{"formula": "Nb2Zr2CN3", "sg": "R-3m, rhombohedral", "xc": "DFT-LDA", "calculated bandgap energy [eV]": 0.00}
{"formula": "SiCl2F3I", "sg": "Cmce", "case": "at 0.5 GPa", "xc": "PET-MAD-S 1.6+D3(BJ) (machine-learned potential)", "V/N [A^3/atom]": 21.6}
{"formula": "BaSr2Sc4O9", "sg": "R-3m, rhombohedral", "xc": "r2SCAN meta-GGA", "ρ_calc [g/cc]": 4.673, "avg. NN distance rNN [angstrom]": 2.170, "unit-cell parameter a [angstrom]": 5.736, "unit-cell parameter c [angstrom]": 23.80, "avg. NN distance at the Sr site (3 neighbors) [angstrom]": 2.551}
{"formula": "BeCu3S4", "sg": "P-43m, cubic", "xc": "SevenNet-0 (machine-learned potential)", "formation energy [eV per atom]": -0.40}
{"formula": "Cu3S2Se", "sg": "R3m, rhombohedral", "xc": "DFT (PBEsol)", "bulk modulus B0 [GPa]": 90}
{"formula": "C4H4N8", "sg": "P21/c, monoclinic", "case": "P = 2 GPa", "xc": "r²SCAN+D3(BJ)", "electron band mass [m₀]": 1.43}
{"formula": "GdCoPb5", "sg": "P4/mmm", "case": "+2% biaxial strain in the (001) plane", "xc": "r2SCAN meta-GGA", "V/N [A^3/atom]": 27.0}
{"formula": "YRh2GaPb", "sg": "P4/nmm, tetragonal", "xc": "r2SCAN meta-GGA", "density of electronic states g(E) within roughly 0.2 eV on either side of the Fermi level [states/eV per atom]": 0.629}
{"formula": "Cu2AuSn", "sg": "P4/mmm, tetragonal", "xc": "SCAN", "calculated bandgap energy [eV]": 0.00}
{"formula": "SrZn5", "sg": "F-43m, cubic", "case": "lattice fixed to that of SrAg5", "xc": "HSE06 hybrid DFT", "density of electronic states g(E) within roughly 0.2 eV on either side of the Fermi level [states/eV per atom]": 0.418, "second-order elastic constant C11 [GPa]": 17.91, "second-order elastic constant C12 [GPa]": 31.09, "second-order elastic constant C44 [GPa]": -2.26}
{"formula": "PtMo2Se2Te4", "sg": "P-6m2, hexagonal", "xc": "vdW-DF", "calculated bandgap energy [eV]": 0.00}
{"formula": "CoAu2CuBi2", "sg": "C2/m, monoclinic", "xc": "SOGGA", "net spin moment [Bohr magnetons per atom]": 0.00}
{"formula": "SnReS4", "sg": "C2/m, monoclinic", "case": "P = 6 GPa", "xc": "DFT-LDA", "density of electronic states g(E) within roughly 0.2 eV on either side of the Fermi level [states/eV per atom]": 0.570, "maximum local spin moment [μ_B]": 0.000}
{"formula": "C4Cl4S3", "sg": "P-1, triclinic", "case": "(001) in-plane biaxial strain of +1.5%", "xc": "HSE06+D3", "V/N [A^3/atom]": 23.2, "experimental value": "unstrained C4Cl4S3 (P-1): volume = 21.18 Å³/atom (180 K, diffraction)"}
{"formula": "CrMoRu6", "sg": "P-6m2, hexagonal", "case": "+2% axial strain in the [11-20] direction", "xc": "HSE06 hybrid DFT", "remark": "doubtful: the cell isn't fully relaxed", "calculated bandgap energy [eV]": 0.00}
{"formula": "ZnSe", "sg": "P63/mmc, hexagonal", "xc": "PET-MAD-S 1.6 (machine-learned potential)", "formation energy [eV per atom]": -0.53, "experimental value": "ZnSe (stilleite, F-43m): formation enthalpy = -163 kJ/mol, or -0.845 eV/atom"}